crystal	symmetry	case	functional	remark	result	observed
V5Ir	Cmmm	-	DFT (PBEsol)	-	bulk modulus K 241 GPa	-
KCoTe2	R3m	lattice parameters set to KCoSe2 values	mBEEF	-	density of states within about 0.2 eV of the Fermi energy 0.221 states/eV per atom; mean Fermi velocity ⟨vF⟩ 2.207 10⁵ m/s	-
rock-salt zinc(II) oxide	Fm-3m	-	PBE0@PBE	-	calculated energy gap 3.4 eV	ZnO (phase not stated): band gap = 3.35 eV (bulk, listed as optical band gap)
CoNi3Pt2	P3m1	-	TASK	-	calculated energy gap 0.0 eV	-
Sn4PbS2Se3	Imm2	under 3 GPa pressure	PET-OMat-S (machine-learned potential)	without LO-TO splitting	top zone-centre optical mode 197 cm-1	-
Ga4N3P	I-42m	-	HLE17	-	calculated minimum direct band gap 1.268 eV	-
GaAl2Sb3	Imm2	-	PET-OMat-S (machine-learned potential)	-	cell volume per atom 30 Å³ per atom	-
WMoSn	I4/mmm	-	WC	-	density of states within about 0.2 eV of the Fermi energy 0.352 states/eV per atom	-
PbMnF6	R-3	-	HSE06 hybrid DFT	-	maximum local spin moment 2.672 μ_B	-
bismuthinite (bismuth(III) sulfide)	-	uniaxial [001] strain of -1.6%	r2SCAN+D3(BJ)	-	cell volume per atom 25 Å³ per atom	unstrained Bi2S3 (Pnma): volume = 25.35 Å³/atom (diffraction)
Sc2PtAg	P4/mmm	lattice parameters set to Sc2NiAg values	HSE06 hybrid DFT	-	calculated energy gap 0.0 eV	-
CsInS2	R-3m	lattice parameters set to TlInS2 values	r2SCAN meta-GGA	-	calculated minimum direct band gap 2.909 eV	-
CdMgSSe	Cm	-	TM	doubtful: it includes the strain energy of another functional's geometry	E_form -1.0 eV/atom	-
Hf2CdN	Cmcm	-	r2SCAN+rVV10	-	cell volume per atom 16 Å³ per atom	-
PtNiSi	F-43m	lattice parameters set to PtPdSi values	LAK	doubtful	density of states within about 0.2 eV of the Fermi energy 0.370 states/eV per atom; mean Fermi velocity ⟨vF⟩ 7.239 10⁵ m/s; maximum local spin moment 0.466 μ_B	-
Sn5Si2C	Cmm2	-	DFT (PBEsol)	-	density of states within about 0.2 eV of the Fermi energy 0.370 states/eV per atom	-